| formula | space group | case | expt. | method | remark | result |
|---|---|---|---|---|---|---|
| La3CuSnSe7 | P6_3 | -4.5% [11-20] uniaxial strain | - | PET-MAD-S 1.6+D3(BJ) (machine-learned potential) | doubtful | lowest zone-centre optic mode frequency (negative when imaginary) 22.80 1/cm |
| IrGe2 | Pnnm | - | - | SG4 | - | cell volume per atom 16.8 Å³/atom |
| Ni2CuAl | Pmmm | - | - | DFT (r2SCAN) | - | bulk resistivity at room temperature 5.5 uOhm cm |
| Ba4N2FCl | R-3m | - | - | hybrid DFT (HSE06) | - | calculated minimum direct energy gap 1.947 eV; harmonic average of the effective mass of holes over crystal directions 2.451 m_0; Voigt–Reuss–Hill shear modulus 21.62 GPa; VRH-averaged elastic modulus E 56.13 GPa; C11 78.55 GPa; C12 33.39 GPa |
| Ta3Mo5 | Amm2 | - | - | hybrid DFT (HSE06) | - | cell volume per atom 16.3 Å³/atom |
| BAs | P63/mmc | - | - | MS-PBEl | - | enthalpy of formation 0.97 eV per atom |
| Ge3Sn11 | R3m | - | - | AM05 | doubtful: it includes the strain energy of another functional's geometry | enthalpy of formation 0.03 eV per atom |
| ZnS | P3m1 | biaxially strained by +0.8% in the (0001) plane | unstrained ZnS (phase not stated): band gap 3.66 eV (300 K, direct) | hybrid DFT (HSE06) | - | calculated energy band gap 3.36 eV |
| PtPdTe4 | P-3m1 | - | - | DFT (PBEsol) | - | C44 32.23 GPa; isotropically averaged Drude plasma energy 5.235 eV; bare in-plane plasma frequency ωp,ab 5.404 eV; ωp ∥ c 4.880 eV; (ρλ)_avg over directions 13.82 10⁻¹⁶ Ω m²; basal-plane resistivity scaling figure of merit (ρ0λ) 13.41 10⁻¹⁶ Ω m² |
| KZrPO5 | C2/c | - | - | SevenNet-l3i5 (machine-learned potential) | without LO-TO splitting | maximum zone-center phonon frequency (no LO-TO splitting) 1014 1/cm |
| cooperite (PtS) | - | -0.5% [100] uniaxial strain | - | WC | - | lowest zone-centre optic mode frequency (negative when imaginary) 105.3 1/cm |
| AgAt | F-43m | - | - | DFT (r2SCAN) | - | lattice parameter a 6.763 Å; volumetric mass density 6.827 g/cm³; mean distance to the closest neighbouring atom 2.928 Å |
| TaRh2B4 | Immm | +1.5% [001] uniaxial strain | - | HISS | - | cell volume per atom 9.3 Å³/atom |
| Al4BNP4 | R3m | - | - | r2SCAN+SOC | - | cell volume per atom 16.6 Å³/atom |
| Nb2CrRu | Fm-3m | - | - | r2SCAN-L | - | enthalpy of formation -0.16 eV per atom |
| Pb4SnS4Se | R-3m | - | - | DFT (r2SCAN) | - | cell volume per atom 26.8 Å³/atom |
| La2CdCu | Amm2 | - | - | DFT (PBEsol) | - | bulk modulus B 41 GPa |
| ZnO2 | Pa-3 | biaxially strained by -0.5% in the (110) plane | - | PET-OMat-S+D3(BJ) (machine-learned potential) | - | E_strain 0.381 meV/atom; average of the two in-plane principal stresses (tension taken as positive) -1.193 GPa |
| TiRhCuPb | F-43m | - | - | DFT (PBEsol) | without LO-TO splitting | maximum zone-center phonon frequency (no LO-TO splitting) 183 1/cm |
| epsilon-Mn4N | - | +1% [001] uniaxial strain | - | DFT-LDA | - | calculated energy band gap 0.00 eV |
| Cd2SnSSe2 | P3m1 | on the lattice of Cd2ZnSSe2 | - | hybrid DFT (HSE06) | - | calculated energy band gap 1.04 eV |
| In2AlPSb2 | I-4m2 | - | - | MACE-MPA-0 (machine-learned potential) | - | bulk modulus B 51 GPa |
| cubic GeTe | Fm-3m | - | volume 26.81 Å³/atom (diffraction) | PBEsol+SOC | - | cell volume per atom 25.9 Å³/atom |
| CuAu2Ag6Sn3 | C2/m | - | - | PET-OMAD-S (machine-learned potential) | - | Voigt–Reuss–Hill shear modulus 17.39 GPa; VRH-averaged elastic modulus E 49.30 GPa; maximum zone-centre vibrational frequency of the computational cell 160.9 1/cm; VRH Poisson's ratio 0.417; aggregate compressional wave velocity VP 3.289 km s⁻¹; transverse wave speed cT in a polycrystalline solid 1.238 km s⁻¹ |
| Na2HgO2 | I4/mmm | - | volume 15.49 Å³/atom (diffraction) | DFT (PBEsol) | - | cell volume per atom 15.4 Å³/atom |
| Al3NPAs | P3m1 | - | - | vdW-DF3-opt2 | - | cell volume per atom 17.8 Å³/atom |
| NbMo2C2N | Amm2 | - | - | DFT (PBEsol) | - | enthalpy of formation -0.52 eV per atom |
| ScTa5 | P-62m | - | - | DFT (PBEsol) | - | enthalpy of formation 0.31 eV per atom |
| Sc2TaC2 | C2/c | - | - | r2SCAN+SOC | - | cell volume per atom 14.5 Å³/atom |
| LaCu2Zn2 | I4/mmm | +3% biaxial strain in the (110) plane | - | AM05 | - | N(E) within ~0.2 eV of EF 0.611 states/eV per atom; E_strain 4.812 meV/atom; average of the two in-plane principal stresses (tension taken as positive) 1.630 GPa |
| NbTi3C4 | Pmmm | - | - | rev-vdW-DF2 | - | calculated energy band gap 0.00 eV |
| Ca4SeSF4 | C2/m | - | - | DFT (PBEsol) | - | bulk modulus B 68 GPa |